PBE run on elpasolite CLYC finished: calculated direct band gap = 4.943 eV; vs lab value: band gap 7.5 eV (estimate from optical spectroscopy)